Calculated properties

According to r2SCAN, yttrium incorporated on the scandium sublattice (YSc) in ScZr$_4$N$_4$ (#87) (substituted fraction x = 1/4) has a density of states N(E) averaged over approximately E$_F$ ± 0.4 eV of 0.349 states/eV per atom.
At the MACE-MPA-0 (machine-learned potential) level, In$_2$GaAs$_2$Sb (#119) shows an elastic constant C$_{44}$ of 30.45 GPa, a Poisson's ratio (Voigt–Reuss–Hill average) of 0.311, a H$_V$ (empirical estimate) of 3.171 GPa, a speed of sound (longitudinal, polycrystalline) of 3.801 km s⁻¹, a polycrystalline shear wave velocity of 1.990 km s⁻¹ and a Debye characteristic temperature from elastic data of 213.8 K.
At the PET-OMAD-S (machine-learned potential) level, TaPd$_3$ (#59) shows an average volume per atom of 14.9 Å³ per atom. Experiment gives TaPd3 (I4/mmm) a volume of 15.01 Å³/atom (diffraction).
According to r2SCAN, a neutral vacancy on the arsenic sublattice (VAs) (next to 4 In) in In$_4$GaB$_2$As$_7$ (#44) (28 atoms per supercell) has an average outward movement of the atoms coordinating the defect site of -0.356 Å and a maximum atomic displacement in the host lattice of 0.539 Å.
According to PET-OMAD-S (machine-learned potential), Hf$_2$CSe (#160) has an elastic constant C$_{44}$ of 125.2 GPa, a Poisson's ratio (Voigt–Reuss–Hill average) of 0.222, a speed of sound (longitudinal, polycrystalline) of 5.025 km s⁻¹, a polycrystalline shear wave velocity of 3.003 km s⁻¹ and a Debye characteristic temperature from elastic data of 397.0 K.
According to PBEsol+DMFT, scandium incorporated on the iron sublattice (ScFe) in L21 FeCo$_2$Ga (substituted fraction x = 1/8) has a highest long-lived on-site d-electron moment in the paramagnetic (PM) phase of 2.582 μB and a largest instantaneous d-shell moment m$_{inst}$ of 2.788 μB.
According to MGGAC, sulfur incorporated on the nitrogen sublattice (SN) (site 1 of 4) in HfZr$_7$N$_8$ (#187) (12.5% S doping) has a density of states N(E) averaged over approximately E$_F$ ± 0.4 eV of 0.304 states/eV per atom.
According to PBEsol, FePt2Au3 (Cm) has an average volume per atom of 15.5 Å³ per atom.
According to PBEsol, selenium incorporated on the arsenic sublattice (SeAs) (site 5 of 6) in Ga$_4$PAs$_3$ (#6) (substituted fraction x = 1/12) has a theoretical largest energy gap near the Fermi level of 0.509 eV and a theoretical HOMO-LUMO gap of 0.000 eV. Experiment gives Ga4PAs3 (alloy, F-43m) a band gap of 1.72 eV (film, photoluminescence).
According to PBEsol, L10 NiFe(110) (7.0-Å-thick slab) has a theoretical band-gap energy of 0.00 eV.
According to r2SCAN, Ge substituting for N in MgCN2 (R-3m) (1 in 32) has a total magnetization of the cell of 1 μB.
At the PBEsol level, the (100) surface of PuCu2Si2 (I4/mmm) (7.9 Å film) (remark: not the ground state) shows an E$_{vac}$ − E$_F$ of 4.03 eV.
At the HSE06 level, SrScPt$_2$Zn (#119) shows a theoretical band-gap energy of 0.00 eV.
At the HISS+SOC level, SrAgAl$_2$Si(100) (#44) (4.2-Å-thick slab) shows a theoretical band-gap energy of 0.00 eV.
At the EAM (force field) level, Ni$_2$CuAl(100) (#119) (3.6-Å-thick slab) shows a surface energy σ of 1.52 J/m2.
According to r²SCAN+D3(BJ), a neutral vacancy on the selenium sublattice (VSe) (site 1 of 3) in Hf$_2$Ta$_2$S$_5$Se$_3$ (#156) (36 atoms per supercell) (remark: doubtful: the cell's symmetry or starting geometry may have kept it from a lower structure) has a density of states N(E) averaged over approximately E$_F$ ± 0.4 eV of 0.469 states/eV per atom.